First-principles data

Ca4Se3O [Pm-3m] / GGA-PBEsol / volumetric mass density 3.735 g/cm3 / average nearest-neighbor distance 2.842 Å / lattice parameter a 5.685 Å / O–neighbour distance averaged over the 6 closest atoms 2.842 Å / Se–neighbour distance averaged over the 6 closest atoms 2.842 Å
Heusler InPd2Lu / GGA-PBEsol / volumetric mass density 11.51 g/cm3 / average nearest-neighbor distance 2.866 Å / lattice parameter a 6.619 Å / average of the 8 shortest interatomic distances from the In site 2.866 Å; vs experimental value: a = 6.635 Å (powder X-ray diffraction)
Na4H3I [#221] / GGA-PBEsol / volumetric mass density 2.070 g/cm3 / average nearest-neighbor distance 2.813 Å / lattice parameter a 5.625 Å / I–neighbour distance averaged over the 6 closest atoms 2.813 Å / H–neighbour distance averaged over the 6 closest atoms 2.813 Å
AlMoWNi [#216] / GGA-PBEsol / volumetric mass density 10.78 g/cm3 / average nearest-neighbor distance 2.635 Å / lattice parameter a 6.085 Å / average of the 8 shortest interatomic distances from the Ni site 2.635 Å
NaAs3 [#166] / GGA-PBEsol / volumetric mass density 3.109 g/cm3 / average nearest-neighbor distance 2.444 Å / lattice parameter a 5.148 Å / lattice parameter c 17.30 Å / As-site bond distance averaged over the first neighbor shell 2.245 Å
lithium antimonide (Li3Sb) [#225], uniaxial [110] strain of -0.8% / GGA-PBEsol / volumetric mass density 3.480 g/cm3 / average nearest-neighbor distance 2.801 Å / minimum distance from Sb to its nearest neighbors 2.801 Å / longest center-to-vertex distance in the Sb coordination polyhedron 2.811 Å / mean transverse strain ε_trans 0.156 %; vs experimental value: unstrained Li3Sb (β, Fm-3m): density = 3.29 g/cm³
PbNa [#123] / GGA-PBEsol / volumetric mass density 6.949 g/cm3 / average nearest-neighbor distance 3.374 Å / lattice parameter a 3.374 Å / lattice parameter c 4.833 Å / average of the 12 shortest interatomic distances from the Pb site 3.388 Å
GaBaGeH [#156] / GGA-PBEsol / volumetric mass density 5.691 g/cm3 / lattice parameter a 4.311 Å / lattice parameter c 5.087 Å; vs experimental value: a = 4.334, c = 5.189 Å (diffraction)
ordered Sr0.75Ca0.25S [#221] / GGA-PBEsol / volumetric mass density 3.496 g/cm3 / average nearest-neighbor distance 2.947 Å / lattice parameter a 5.894 Å / Sr–neighbour distance averaged over the 6 closest atoms 2.947 Å / Ca–neighbour distance averaged over the 6 closest atoms 2.947 Å
PbSrF4 [#123] / GGA-PBEsol / volumetric mass density 6.213 g/cm3 / average nearest-neighbor distance 2.512 Å / Pb–neighbour distance averaged over the 8 closest atoms 2.544 Å / Sr–neighbour distance averaged over the 8 closest atoms 2.506 Å
Al3Sr2BaSi3H3 [#146] / GGA-PBEsol / volumetric mass density 3.492 g/cm3 / average nearest-neighbor distance 2.122 Å / lattice parameter a 7.337 Å / lattice parameter c 14.71 Å / Sr–neighbour distance averaged over the 3 closest atoms 2.460 Å / Ba–neighbour distance averaged over the 3 closest atoms 2.573 Å
LiLaSi [#194] / GGA-PBEsol / volumetric mass density 4.298 g/cm3 / average nearest-neighbor distance 2.808 Å / lattice parameter a 4.499 Å / lattice parameter c 7.667 Å / average of the 3 shortest interatomic distances from the Li site 2.597 Å
Zr3YB8 [#191] / GGA-PBEsol / volumetric mass density 5.933 g/cm3 / average nearest-neighbor distance 2.061 Å / lattice parameter a 6.373 Å / lattice parameter c 3.573 Å / Y–neighbour distance averaged over the 12 closest atoms 2.585 Å / Zr–neighbour distance averaged over the 12 closest atoms 2.558 Å
MoWCGe [#156] / GGA-PBEsol / volumetric mass density 11.86 g/cm3 / average nearest-neighbor distance 2.293 Å / lattice parameter a 2.986 Å / lattice parameter c 6.608 Å / average of the 6 shortest interatomic distances from the Ge site 2.589 Å
FeNbAs [#216] / GGA-PBEsol / volumetric mass density 8.310 g/cm3 / average nearest-neighbor distance 2.439 Å / lattice parameter a 5.633 Å / average of the 4 shortest interatomic distances from the As site 2.439 Å
ordered In0.5Ga0.5Sb [#123] / GGA-PBEsol / volumetric mass density 6.970 g/cm3 / average nearest-neighbor distance 2.926 Å / lattice parameter a 4.175 Å / lattice parameter c 5.851 Å / average of the 6 shortest interatomic distances from the Sb site 2.943 Å
rock-salt gallium telluride [#225] / GGA-PBEsol / volumetric mass density 6.713 g/cm3 / average nearest-neighbor distance 2.901 Å / lattice parameter a 5.801 Å / average of the 6 shortest interatomic distances from the Ga site 2.901 Å; vs experimental value: GaTe (monoclinic, C2/m): density = 5.44 g/cm³
TaW2C3 [#187] / GGA-PBEsol / volumetric mass density 15.27 g/cm3 / average nearest-neighbor distance 2.193 Å / lattice parameter a 2.934 Å / lattice parameter c 8.529 Å / average of the 6 shortest interatomic distances from the Ta site 2.256 Å
iridium (Ir) / GGA-PBEsol / volumetric mass density 22.70 g/cm3 / average nearest-neighbor distance 2.709 Å / lattice parameter a 3.831 Å / average of the 12 shortest interatomic distances from the Ir site 2.709 Å; vs experimental value: density = 22.42 g/cm³ (fcc, 293 K), a = 3.84 Å
ScKO2 [#166] / GGA-PBEsol / volumetric mass density 3.568 g/cm3 / average nearest-neighbor distance 2.281 Å / lattice parameter a 3.206 Å / lattice parameter c 18.20 Å / average of the 6 shortest interatomic distances from the K site 2.688 Å; vs experimental value: density = 3.46 g/cm³ (α-NaFeO2 type, powder), a = 3.22, c = 18.3 Å (α-NaFeO2 type, powder)
Zn2MgS2Se [#119] / GGA-PBEsol / volumetric mass density 3.863 g/cm3 / average nearest-neighbor distance 2.375 Å / lattice parameter a 3.923 Å / lattice parameter c 16.66 Å / average of the 4 shortest interatomic distances from the Mg site 2.435 Å
GaIn2N3 [#139] / GGA-PBEsol / volumetric mass density 8.158 g/cm3 / average nearest-neighbor distance 2.170 Å / lattice parameter a 3.208 Å / lattice parameter c 13.50 Å / average of the 6 shortest interatomic distances from the In site 2.281 Å
ScYB4 [#47] / GGA-PBEsol / volumetric mass density 4.507 g/cm3 / average nearest-neighbor distance 2.073 Å / Y–neighbour distance averaged over the 12 closest atoms 2.627 Å / Sc–neighbour distance averaged over the 12 closest atoms 2.584 Å
La2Te2S [#164] / r2SCAN meta-GGA / volumetric mass density 5.030 g/cm3 / average nearest-neighbor distance 3.108 Å / lattice parameter a 4.521 Å / lattice parameter c 10.54 Å / average of the 4 shortest interatomic distances from the Te site 3.401 Å